Calculated properties

At the PBEsol level, Ru2Si3 (space group Pbcn) shows a unit-cell parameter a of 11.04 angstrom, a cell parameter along the b axis of 8.951 angstrom, a unit-cell edge length c of 5.524 angstrom, a mass per unit volume of 6.970 g cm⁻³, an average distance from each atom to its closest neighbor of 2.345 angstrom and a min. Si–1NN distance of 2.315 angstrom. As measured, Ru2Si3 (Pbcn) has a = 10.991, b = 8.905, c = 5.495 Å (diffraction, on the paper's own axes) and a density of 6.96 g/cm³ (orthorhombic, X-ray density).
According to PBEsol, WNi (space group P4/mmm, no. 123) (under biaxial strain of -3.6% in the (001) plane) has a unit-cell parameter a of 2.556 angstrom, a unit-cell edge length c of 3.864 angstrom, a mass per unit volume of 15.95 g cm⁻³, an average distance from each atom to its closest neighbor of 2.556 angstrom, a min. W–1NN distance of 2.556 angstrom and a first-shell W bond distance (max.) of 2.646 angstrom.
At the r2SCAN level, Hf5NbC6 (space group C2/m) shows a unit-cell parameter a of 5.638 angstrom, a cell parameter along the b axis of 9.769 angstrom, a unit-cell edge length c of 5.640 angstrom, a mass per unit volume of 11.99 g cm⁻³, an average distance from each atom to its closest neighbor of 2.287 angstrom and a β (conventional cell) of 109.5 deg.
At the PBE+D3(BJ) level, AlB$_{5}$N$_{3}$P$_{3}$ (space group Amm2, no. 38) shows a unit-cell parameter a of 6.296 angstrom, a cell parameter along the b axis of 2.787 angstrom, a unit-cell edge length c of 16.12 angstrom, a mass per unit volume of 2.535 g cm⁻³, an average distance from each atom to its closest neighbor of 1.616 angstrom and a min. P–1NN distance of 1.760 angstrom.
According to PBEsol, RhO2 (space group P42/mnm) (+0.75% uniaxial strain along [110]) has a unit-cell parameter a of 4.481 angstrom, a unit-cell edge length c of 3.072 angstrom, a mass per unit volume of 7.263 g cm⁻³, an average distance from each atom to its closest neighbor of 1.944 angstrom, a min. O–1NN distance of 1.937 angstrom and a first-shell O bond distance (max.) of 1.968 angstrom. Experimentally, unstrained RhO2 (P42/mnm) has a density of 7.2 g/cm³. Experimentally, unstrained RhO2 (rutile, P42/mnm) has a = 4.489, c = 3.09 Å.
According to PBEsol, NiAs-type TiSb (uniaxial [0001] strain of +1%) has a unit-cell parameter a of 3.963 angstrom, a unit-cell edge length c of 6.272 angstrom, a mass per unit volume of 6.604 g cm⁻³, an average distance from each atom to its closest neighbor of 2.774 angstrom, a min. Sb–1NN distance of 2.774 angstrom and a first-shell Sb bond distance (max.) of 2.774 angstrom. In experiments on unstrained TiSb (B8_1, P63/mmc), a = 4.115, c = 6.264 Å.
At the PBEsol level, Li$_{3}$LaBi$_{2}$ (space group P-3m1, no. 164) (under biaxial strain of +1% in the (0001) plane) shows a unit-cell parameter a of 4.734 angstrom, a unit-cell edge length c of 7.416 angstrom, a mass per unit volume of 6.666 g cm⁻³, an average distance from each atom to its closest neighbor of 2.931 angstrom, a min. La–1NN distance of 3.317 angstrom and a first-shell La bond distance (max.) of 3.785 angstrom. Experimentally, unstrained Li3LaBi2 (P-3m1) has a = 4.701, c = 7.543 Å (200 K, diffraction).
According to PBE, Al$_{2}$NP (space group R3m, no. 160) (under biaxial strain of -1.5% in the (0001) plane) has a unit-cell parameter a of 3.431 angstrom, a unit-cell edge length c of 17.62 angstrom, a mass per unit volume of 2.744 g cm⁻³, an average distance from each atom to its closest neighbor of 2.032 angstrom, a min. N–1NN distance of 1.913 angstrom and a first-shell N bond distance (max.) of 2.051 angstrom.
At the PBE level, CoAu$_{2}$Cu$_{3}$ (space group P2/m, no. 10) (under biaxial strain of -0.5% in the (001) plane) shows a unit-cell parameter a of 4.589 angstrom, a cell parameter along the b axis of 2.712 angstrom, a unit-cell edge length c of 6.756 angstrom, a mass per unit volume of 12.86 g cm⁻³, an average distance from each atom to its closest neighbor of 2.606 angstrom and a min. Cu–1NN distance of 2.574 angstrom.
At the PBEsol level, Cu$_{2}$FeSnS$_{4}$ (space group Fmm2, no. 42) shows a unit-cell parameter a of 7.601 angstrom, a cell parameter along the b axis of 7.610 angstrom, a unit-cell edge length c of 10.50 angstrom, a mass per unit volume of 4.700 g cm⁻³, an average distance from each atom to its closest neighbor of 2.276 angstrom and a min. Sn–1NN distance of 2.484 angstrom. In the lab, Cu2FeSnS4 (stannite, I-42m) shows a density of 4.4 g/cm³ (mineral specific gravity).
At the PBEsol level, KNbO$_{3}$ (space group Amm2, no. 38) shows a unit-cell parameter a of 3.963 angstrom, a cell parameter along the b axis of 5.681 angstrom, a unit-cell edge length c of 5.698 angstrom, a mass per unit volume of 4.660 g cm⁻³, an average distance from each atom to its closest neighbor of 2.078 angstrom and a min. Nb–1NN distance of 1.887 angstrom. When it is measured, a = 3.971, b = 5.697, c = 5.72 Å (diffraction, on the paper's own axes) and the density is 4.621 g/cm³ (orthorhombic, single crystal).
According to PBEsol, In$_{2}$AlGaO$_{6}$ (space group Cm, no. 8) (under biaxial strain of -1.5% in the (100) plane) has a unit-cell parameter a of 13.09 angstrom, a cell parameter along the b axis of 3.149 angstrom, a unit-cell edge length c of 5.871 angstrom, a mass per unit volume of 5.894 g cm⁻³, an average distance from each atom to its closest neighbor of 1.864 angstrom and a min. O–1NN distance of 1.759 angstrom.
According to PBE, Pb$_{2}$SnTiO$_{6}$ (space group Pmm2, no. 25) (under biaxial strain of -1.6% in the (001) plane) has a unit-cell parameter a of 3.813 angstrom, a cell parameter along the b axis of 7.623 angstrom, a unit-cell edge length c of 5.101 angstrom, a mass per unit volume of 7.582 g cm⁻³, an average distance from each atom to its closest neighbor of 2.036 angstrom and a min. Ti–1NN distance of 1.742 angstrom.
According to PBE, HfZr$_{2}$GeO$_{8}$ (space group P-4m2, no. 115) (at a pressure of 10 GPa) has a unit-cell parameter a of 3.501 angstrom, a unit-cell edge length c of 10.42 angstrom, a mass per unit volume of 7.303 g cm⁻³, an average distance from each atom to its closest neighbor of 2.007 angstrom, a min. O–1NN distance of 1.963 angstrom and a first-shell O bond distance (max.) of 2.030 angstrom.
At the PBEsol level, SnGe$_{2}$SeTe$_{2}$ (space group P3m1, no. 156) shows a unit-cell parameter a of 4.176 angstrom, a unit-cell edge length c of 10.43 angstrom, a mass per unit volume of 6.302 g cm⁻³ and an average distance from each atom to its closest neighbor of 2.851 angstrom.
According to PBE, GeSi$_{6}$C$_{6}$Sn (space group R3m, no. 160) (uniaxial [11-20] strain of +1%) has a unit-cell parameter a of 3.228 angstrom, a unit-cell edge length c of 57.93 angstrom, a mass per unit volume of 4.091 g cm⁻³, an average distance from each atom to its closest neighbor of 1.944 angstrom, a min. Si–1NN distance of 1.845 angstrom and a first-shell Si bond distance (max.) of 1.969 angstrom.
According to PBE, InAuS3 (space group C2/c) (-2.4% biaxial strain in the (100) plane) has a unit-cell parameter a of 5.558 angstrom, a cell parameter along the b axis of 11.83 angstrom, a unit-cell edge length c of 7.234 angstrom, a mass per unit volume of 6.040 g cm⁻³, an average distance from each atom to its closest neighbor of 2.420 angstrom and a min. In–1NN distance of 2.566 angstrom.
According to PBE, Ta$_{2}$VSi$_{3}$C$_{6}$ (space group P3m1, no. 156) has a unit-cell parameter a of 3.200 angstrom, a unit-cell edge length c of 16.17 angstrom, a mass per unit volume of 6.593 g cm⁻³ and an average distance from each atom to its closest neighbor of 1.954 angstrom.
According to PBE, Tm$_{3}$Mn$_{4}$Si$_{4}$ (space group Immm, no. 71) has a unit-cell parameter a of 3.999 angstrom, a cell parameter along the b axis of 6.811 angstrom and a unit-cell edge length c of 13.29 angstrom.
According to r2SCAN, MgCuP (space group Pnma) has a unit-cell parameter a of 6.487 angstrom, a cell parameter along the b axis of 3.819 angstrom, a unit-cell edge length c of 7.086 angstrom, a mass per unit volume of 4.497 g cm⁻³, an average distance from each atom to its closest neighbor of 2.455 angstrom and a min. P–1NN distance of 2.394 angstrom. In the lab, MgCuP (Pnma) shows a = 6.538, b = 3.839, c = 7.175 Å (powder XRD, on the paper's own axes).
According to PBE, Li$_{2}$TaNbS$_{6}$ (space group R3, no. 146) (under biaxial strain of +2% in the (0001) plane) has a unit-cell parameter a of 6.441 angstrom, a unit-cell edge length c of 16.70 angstrom, a mass per unit volume of 3.988 g cm⁻³, an average distance from each atom to its closest neighbor of 2.384 angstrom, a min. Ta–1NN distance of 2.335 angstrom and a first-shell Ta bond distance (max.) of 2.613 angstrom.
At the PBE level, fcc Sn shows a unit-cell parameter a of 4.830 angstrom, a mass per unit volume of 6.998 g cm⁻³ and an average distance from each atom to its closest neighbor of 3.415 angstrom. Experiment gives Sn (β (white, tetragonal), I41/amd) a density of 7.298 g/cm³.
According to PBEsol, EuPdCdZn (space group F-43m) has a unit-cell parameter a of 6.829 angstrom, a mass per unit volume of 9.096 g cm⁻³ and an average distance from each atom to its closest neighbor of 2.957 angstrom.
At the PBE level, Hf4ZrCN4 (space group R3m) shows a unit-cell parameter a of 3.234 angstrom, a unit-cell edge length c of 39.56 angstrom, a mass per unit volume of 12.14 g cm⁻³, an average distance from each atom to its closest neighbor of 2.273 angstrom, a min. N–1NN distance of 2.251 angstrom and a first-shell N bond distance (max.) of 2.319 angstrom.